According to r2SCAN, the (101) surface of Co2Pt3Cu in P4/mmm (7.8 Å film) has a workfunction of 4.69 eV.
According to PBEsol, In substituting for Rh (In_Rh) in Sr3RhN3 in P63/m (sublattice concentration 1/4) has a D(E) averaged from about 0.4 eV below to about 0.4 eV above EF of 0.615 states/eV per atom.
According to HSE06, the (11-20) Ti2GaC surface in R-3m (d_slab = 6.1 Å) has a D(E) averaged from about 0.2 eV below to about 0.2 eV above EF of 0.556 states/eV per atom.
At the HSE06 level, Ba5SeS3Te in Cm shows a cell volume per atom of 35.7 Å³ per atom.
At the r2SCAN level, W substituting for vanadium (W_V) (13-fold site) in V3Pd2 in I4/mmm (sublattice concentration 1/15) shows a D(E) averaged from about 0.4 eV below to about 0.4 eV above EF of 0.839 states/eV per atom.
At the GAM level, Ir8AgPtCu2 in Imm2 shows a cell volume per atom of 14.5 Å³ per atom.
At the HISS+SOC level, Pt4AgPdGe2 in Cm shows a calculated electronic band gap of 0.00 eV.
According to mTASK, Rh2Al5 in P63/mmc has a D(E) averaged from about 0.4 eV below to about 0.4 eV above EF of 0.124 states/eV per atom.
According to HSE06, a neutral Ti-on-Nb antisite (4-fold site) in ZnTiNb2O8 in P2 (24-atom cell, from the pure elements) (remark: doubtful: it includes the strain energy of another functional's geometry) has an energy of formation of 2.04 eV.
At the r2SCAN level, BaSr2Ag6 in P6/mmm shows an a-axis length of 8.305 Å, a c lattice constant of 4.168 Å, a density of 6.402 g cm⁻³, an average nearest-neighbor distance ⟨dNN⟩ of 2.975 Å and a smallest interatomic separation of 2.730 Å.
At the r2SCAN level, the (110) surface of MnRu2As in Fm-3m (6.3 Å film) shows a γ_surf of 1.54 J m-2.
According to SevenNet-l3i5+D3(BJ) (machine-learned potential), MgScZrIr in F-43m (remark: without LO-TO splitting) has a highest phonon wavenumber at q = 0 (without LO–TO splitting) of 247 cm-1.
At the SG4 level, Pt substituting for Mg (site 1 of 2) in clinopyroxene MgGeO3 in C2/c (1 in 8) shows a substitution energy E_sub of 7.57 eV.
At the rev-vdW-DF2 level, BaSrPdAl in R3m shows a D(E) averaged from about 0.4 eV below to about 0.4 eV above EF of 0.879 states/eV per atom.
At the HSE06 level, the (110) MnCoGa surface in I4mm (d_slab = 10.4 Å) shows a total magnetic moment per atom of 1.74 μB per atom.
According to DD-PBE0, La2MoO6 in I41/acd has a calculated largest gap near EF of 4.651 eV and a calculated E_gap (HOMO-LUMO) of 4.651 eV. In experiments on it, the optical gap is 3.65 eV (at an unstated temperature, by reflection spectroscopy, on a powder).
According to LDA, neutral interstitial Pd (Pd_i) in Pd8AuSn6 in R-3 (30-site supercell, all Δμ = 0 relative to the elemental phases) (remark: doubtful: it includes the strain energy of another functional's geometry) has an energy of formation of -0.91 eV.
At the PBEsol level, the (10-10) Sc2Pt3Sn surface in P-3m1 (d_slab = 11.9 Å) shows a D(E) averaged from about 0.2 eV below to about 0.2 eV above EF of 0.472 states/eV per atom.
At the PBEsol level, the (10-10) BaV2CoO8 surface in P-3 (d_slab = 13.4 Å) shows a total magnetic moment per atom of 0.08 μB per atom.
At the r2SCAN level, the (11-20) surface of AgCu2 in P-3m1 (6.7 Å film) (remark: doubtful: the k-mesh, or the interpolation on it, may be too coarse) shows a D(E) averaged from about 0.2 eV below to about 0.2 eV above EF of 0.248 states/eV per atom.
According to rev-vdW-DF2, the (110) LaRhGe surface in I41md (d_slab = 7.6 Å) has a workfunction of 3.64 eV.
At the MVS level, RuAl2 in I4/mmm shows a strong optical absorption onset E_onset at 10 μm⁻¹ of 1.119 eV, an optical reflectivity at a wavelength of 589 nm of 42.22 %, a refractive index at 589 nm of 4.614, an extinction coefficient κ (λ = 589 nm) of 0.652, a refractive index at 193 nm of 2.272 and an extinction coefficient κ (λ = 193 nm) of 2.714.
At the MACE-MPA-0+D3(BJ) (machine-learned potential) level, ordered Al0.3In0.1Ga0.6P in P1 shows a speed of sound (longitudinal, polycrystalline) of 6.199 km/s, a shear sound speed (polycrystalline) of 3.317 km/s and an elastic-constant Debye temperature TD of 401.2 K.
According to HSE06, ordered LaAl2Sn1.5Si0.5 in Amm2 (remark: doubtful: the cell and its end members may not have kept one structure) has a mixing energy relative to LaAl2Si2 and LaAl2Sn2 in the I4/mmm structure of 10.24 meV/atom.
At the optB86b-vdW level, a neutral Si vacancy (V_Si) in K2Mg2Si2O7 in P-31m (39-atom host supercell) shows a net spin magnetization integrated over the cell of 4 μB and a largest single-site spin moment (m_max) of 0.755 μB.
According to HSE06, P substituting for N (next to 1 As) in Mg2AsN3 in Cmc21 (1 in 24) has an a-axis length of 10.05 Å, a lattice parameter b of 5.792 Å, a c lattice constant of 5.043 Å, a mean dopant–nearest-neighbour distance of 2.149 Å and a change in average atomic volume of 2.713 %.
According to r2SCAN, Hf2Zr3TiN6 in C2/m has an a-axis length of 5.517 Å, a lattice parameter b of 9.566 Å and a c lattice constant of 5.553 Å.
According to r2SCAN+rVV10, a 2D form of MoTlOI4 in C2 (thickness 1 layer) (remark: not the ground state) has an average nearest-neighbor distance ⟨dNN⟩ of 2.561 Å, a thickness t measured between outermost atomic centres of 3.884 Å, an a-axis length of 4.008 Å and a lattice parameter b of 8.174 Å.
At the mBEEF level, FeB-type titanium monoboride shows a D(E) averaged from about 0.4 eV below to about 0.4 eV above EF of 0.502 states/eV per atom.
At the PBEsol level, a neutral Cu vacancy (V_Cu) (site 9 of 10) in AgCu19 in P-1 (Ag-rich environment, 40 atoms per supercell) shows an energy of formation of 1.30 eV.
At the HSE06 level, the (110) TiTa8 surface in I4/mmm (d_slab = 13.9 Å) (remark: doubtful: it includes the strain energy of another functional's geometry) shows a γ_surf of 2.58 J m-2.
According to HSE06, TiTaNi2Al2Si2 in Pmm2 has a calculated electronic band gap of 0.00 eV.